First-principles data

Formula & Space group & Case & Theory & Remark & Highest phonon wavenumber at q = 0 (without LO–TO splitting) [cm^-1] & measured \\
\hline
HfRuSi2 & Pmma, No. 51 & - & SevenNet-l3i5 (machine-learned potential) & without LO-TO splitting & 402 & - \\
anatase hafnium(IV) oxide & I4_1/amd, No. 141 & -3% biaxial strain in the (001) plane & PBE & without LO-TO splitting & 707 & unstrained HfO2 (P21/c): highest zone-centre phonon = 773 cm⁻¹ (Raman scattering) \\
wurtzite gallium mononitride & P6_3mc, No. 186 & +2.4% biaxial strain in the (10-10) plane & LDA & without LO-TO splitting & 680 & unstrained GaN (P63mc): highest zone-centre phonon = 692 cm⁻¹ (300 K, inelastic x-ray scattering) \\
InSbSe3 & Immm & - & MACE-MPA-0 (machine-learned potential) & without LO-TO splitting & 153 & - \\
scandium orthoaluminate & I4/mcm, No. 140 & - & SevenNet-l3i5 (machine-learned potential) & without LO-TO splitting & 857 & - \\
B1 indium monoarsenide & - & -0.8% biaxial strain in the (111) plane & PBEsol & without LO-TO splitting & 127 & unstrained InAs (F-43m): highest zone-centre phonon = 217 cm⁻¹ (at room temperature, by Raman scattering) \\
Ta2TiMoS8 & Pmm2, No. 25 & - & optB88-vdW & without LO-TO splitting & 396 & - \\
Al4Te2SeS & P3m1, No. 156 & at 2 GPa & PBE+D3(BJ) & without LO-TO splitting & 470 & - \\
AuGaBi2 & P4/mmm, No. 123 & - & PET-OMAD-S (machine-learned potential) & without LO-TO splitting & 115 & - \\
YLuO3 & P3m1, No. 156 & - & PBE & without LO-TO splitting & 503 & - \\
HgZnSeTe & R3m, No. 160 & -1% uniaxial strain along [11-20] & PET-OMAD-S+D3(BJ) (machine-learned potential) & without LO-TO splitting & 219 & - \\
hexagonal close-packed metallic silver & - & - & GFN1-xTB (tight binding) & without LO-TO splitting & 163 & - \\
hcp Fe & P63/mmc & +0.5% biaxial strain in the (0001) plane & PET-MAD-S 1.6 (machine-learned potential) & without LO-TO splitting & 302 & - \\
GST-124 & - & 2D sheet & MACE-MPA-0 (machine-learned potential) & without LO-TO splitting & 182 & - \\
Ga2AlP3 & I-4m2, No. 119 & -2.4% biaxial strain in the (001) plane & PET-MAD-S 1.6 (machine-learned potential) & without LO-TO splitting & 461 & - \\
YNbN2S & P-6m2, No. 187 & - & MACE-MPA-0 (machine-learned potential) & without LO-TO splitting & 684 & - \\
SnTiO4 & I4_1/amd, No. 141 & - & PBEsol & without LO-TO splitting & 881 & - \\
zinc-blende gallium monoarsenide & - & -3% biaxial strain in the (001) plane & revPBE & without LO-TO splitting & 264 & unstrained GaAs (F-43m): highest zone-centre phonon = 268.2 cm⁻¹ (far-infrared ellipsometry) \\
Ga2AlAs3 & Imm2, No. 44 & +0.8% biaxial strain in the (001) plane & PET-OMat-S (machine-learned potential) & without LO-TO splitting & 341 & - \\
CsPbCl2Br & P4/mmm, No. 123 & -3% uniaxial strain along [100] & SevenNet-l3i5 (machine-learned potential) & without LO-TO splitting & 144 & - \\
SnGeSi2O8 & Pm, No. 6 & - & SevenNet-0 (machine-learned potential) & without LO-TO splitting & 861 & - \\
Cs2Ge2Cl3Br3 & Cm, No. 8 & - & PET-OMat-S (machine-learned potential) & without LO-TO splitting & 253 & - \\
rhombohedral germanium(II) telluride & - & +1.5% uniaxial strain along [11-20] & PBE & without LO-TO splitting & 132 & unstrained GeTe (rhombohedral, R3m): highest zone-centre phonon = 140 cm⁻¹ (A1 mode, Raman) \\
Sr2HfTiO6 & Amm2, No. 38 & - & SevenNet-0 (machine-learned potential) & without LO-TO splitting & 745 & - \\
Ga2CS & R3m & -1% uniaxial strain along [0001] & PET-OMat-S (machine-learned potential) & without LO-TO splitting & 609 & - \\
rock-salt lead monotelluride & - & +1% biaxial strain in the (001) plane & PBEsol & without LO-TO splitting & 46 & unstrained PbTe (Fm-3m): highest zone-centre phonon = 31.69 cm⁻¹ (300 K, zone-centre TO phonon) \\
InGaN2 & P-4m2 & +1.8% shear strain between [110] and [001] & GFN1-xTB (tight binding) & without LO-TO splitting & 437 & - \\
BST 50/50 & P4/mmm, No. 123 & - & rigid-ion Morse (force field) & without LO-TO splitting & 714 & - \\
monoclinic indium(II) selenide & - & - & PET-OMAD-S+D3(BJ) (machine-learned potential) & doubtful: it relaxed to a cell whose proportions differ from the given one's by over 8%; without LO-TO splitting & 221 & InSe (gamma (layered), R3m): highest zone-centre phonon = 227 cm⁻¹ (Raman) \\
α-cobalt metal & - & +1.6% biaxial strain in the (0001) plane, other dimensions held & MEAM (force field) & without LO-TO splitting & 256 & - \\
chalcopyrite MgSiSb2 & - & - & PBEsol & without LO-TO splitting & 337 & - \\
Sn2CGe & R3m & - & PET-OMat-S (machine-learned potential) & without LO-TO splitting & 529 & - \\